Simulation summary

HfAg5 (P4/mmm, tetragonal), +2% biaxial strain in the (001) plane by r²SCAN -> a 3.020 Å, c 11.92 Å, theoretical density 10.96 g/cm^3, mean distance to the closest neighbouring atom 2.898 Å, shortest center-to-vertex distance in the Ag coordination polyhedron 2.872 Å, strain perpendicular to the (001) plane -3.073 %
Mg2YAg3 (P4/mmm, tetragonal) by GGA-PBEsol -> volume per atom 19.4 Å³ per atom
Pb2AuI7 (P-1) by GGA-PBEsol -> compression modulus 14 GPa
BeOsSn (I4mm, tetragonal) by PET-OMat-S (machine-learned potential) -> compression modulus 143 GPa
CaCu4P2 (R-3m), +0.5% biaxial strain in the (0001) plane by LDA -> density of states within about 0.2 eV of the Fermi energy 0.197 states/eV per atom
HfMo2O8 (P-3m1), -3.6% biaxial strain in the (0001) plane by vdW-DF -> volume per atom 16.5 Å³ per atom
Hf3N (P6322, hexagonal) by r2SCAN+SOC -> density of states within about 0.4 eV of the Fermi energy 0.450 states/eV per atom
Ca6ZrSe8 (Fm-3m, cubic), -0.75% biaxial strain in the (001) plane by r²SCAN -> min. optical phonon freq. at Γ (imag. as negative) 77.56 cm-1
Ga5AlN2P4 (P3m1, trigonal), on the lattice of Ga5AlN2As4 by LDA -> calculated band gap 0.00 eV
ordered Ga0.25Al0.75N (R-3m, rhombohedral), +0.75% uniaxial strain along [1-100] by MN15-L -> calculated lowest direct band-gap energy E_dir 5.298 eV; vs experimental value: Ga0.25Al0.75N (alloy, wurtzite, P63mc): band gap 5.25 eV (film, 300 K, deep-UV photoluminescence)
SrCa2SSe2 (Immm) by r²SCAN -> calculated band gap 2.55 eV
CaBi2ZrO6 (R-3, rhombohedral) by SG4 -> calculated lowest direct band-gap energy E_dir 2.643 eV